SrSi2 (I41/amd): calculated and measured properties

### Lattice constant c
| source | value | notes |
|---|---|---|
| DFT-LDA | 13.63 Å | calculated |
| measured | 13.83 Å | - |

### Lattice constant a
| source | value | notes |
|---|---|---|
| DFT-LDA | 4.348 Å | calculated |
| measured | 4.429 Å | diffraction |
| measured | 4.438 Å | α-ThSi2 type, high-pressure high-temperature synthesised form, X-ray diffraction |

### Volume
| source | value | notes |
|---|---|---|
| MACE-MPA-0 (machine-learned potential) | 22.7 Å³/atom | calculated |
| SevenNet-l3i5 (machine-learned potential) | 22.9 Å³/atom | calculated |
| DFT-LDA | 21.52 Å³/atom | calculated |
| measured | 22.63 Å³/atom | diffraction |